DFT results

We ran DFT (PBEsol) on 27R-SiC [R3m] (+3% strain applied along the [0001] axis) and found that its volume per atom is 10.6 Å³/atom. In experiments on unstrained SiC (27-layer polytype, R3m), the volume is 10.34 Å³/atom (diffraction).